compound & space group & case & functional & remark & highest zone-center phonon frequency [cm⁻¹] & experimental value \\
\hline
orthorhombic As1 Cu1 Zn1 & Cmcm & - & r2SCAN+rVV10 & without LO-TO splitting & 257 & - \\
rhombohedral Au2 Cl6 Cs1 Rh1 & R$\bar{3}$ & - & PBEsol & without LO-TO splitting & 329 & - \\
tetragonal Ag1 Cu1 Hg1 Sn1 Te4 & I$\bar{4}$ & at 8 GPa & r²SCAN & without LO-TO splitting & 220 & - \\
NbTi3Sb2P2 & P3m1 & +3% uniaxial strain along [0001], other dimensions held & r²SCAN & without LO-TO splitting & 399 & - \\
ZnMoO4 & P2/c & +3% uniaxial strain along [001], other dimensions held & MACE-MPA-0 (machine-learned potential) & without LO-TO splitting & 807 & unstrained ZnMoO4 (P2/c): highest zone-centre phonon = 878 cm⁻¹ (powder, FT-Raman) \\
SrMgS2O8 & R-3 & +3% biaxial strain in the (0001) plane, other dimensions held & r²SCAN & without LO-TO splitting & 1164 & - \\
orthorhombic Nb1 Si6 Ta1 W1 & Fmm2 & - & PBEsol & without LO-TO splitting & 385 & - \\
cubic Ag1 Cd1 Hf1 Pd1 & F$\bar{4}$3m & - & r²SCAN & without LO-TO splitting & 151 & - \\
orthorhombic Al2 Te3 & Imm2 & - & PBEsol & without LO-TO splitting & 347 & - \\
cubic Al2 Mg6 N1 & Fm$\bar{3}$m & at the lattice parameters of Mg$_{6}$In$_{2}$N & HSE06 & without LO-TO splitting & 434 & - \\
tetragonal Pd1 Rh2 & I4/mmm & - & PBEsol & without LO-TO splitting & 226 & - \\
trigonal Al3 As1 N1 P1 & P3m1 & - & PET-OMAD-S (machine-learned potential) & without LO-TO splitting & 666 & - \\
rhombohedral Al4 As1 In1 P4 & R3m & under uniaxial strain of +1% in the [1$\bar{1}$00] direction & r²SCAN & without LO-TO splitting & 470 & - \\
monoclinic Ca1 O6 Ta2 & C2/m & - & r2SCAN+D3(BJ)-ATM & without LO-TO splitting & 866 & - \\
orthorhombic Cd1 Cu4 O6 Sr1 & Pmm2 & +2.4% biaxial strain parallel to (001) & r²SCAN & without LO-TO splitting & 605 & - \\
θ-Al$_{2}$O$_{3}$ & - & - & r²SCAN & without LO-TO splitting & 843 & Al2O3 (corundum, R-3c): highest zone-centre phonon = 751 cm⁻¹ (ceramic, Raman backscattering) \\
tetragonal Ge1 In2 Mg1 N4 & I$\bar{4}$2m & -1.5% biaxial strain parallel to (100) & PET-OMAD-S (machine-learned potential) & without LO-TO splitting & 678 & - \\
orthorhombic Si3 Sn2 & Imm2 & at 3 GPa & PBEsol & without LO-TO splitting & 461 & - \\
hexagonal S1 Sc2 Se1 & P6$_{3}$/mmc & - & PET-OMat-S (machine-learned potential) & without LO-TO splitting & 350 & - \\
cubic Al1 B3 N4 & P$\bar{4}$3m & at 16 GPa & PBEsol & without LO-TO splitting & 1070 & - \\
WCuIrRh & I-4m2 & - & HSE06 & without LO-TO splitting & 230 & - \\
hexagonal C2 Sn1 V4 Zn1 & P$\bar{6}$m2 & - & r²SCAN & without LO-TO splitting & 684 & - \\
monoclinic H2 Rb1 Si1 & C2 & +2% equibiaxial strain in (100), other strain components zero & PBEsol & without LO-TO splitting & 1870 & - \\
orthorhombic Sb1 Zr3 & Pmmn & - & PET-MAD-S 1.6 (machine-learned potential) & without LO-TO splitting & 223 & - \\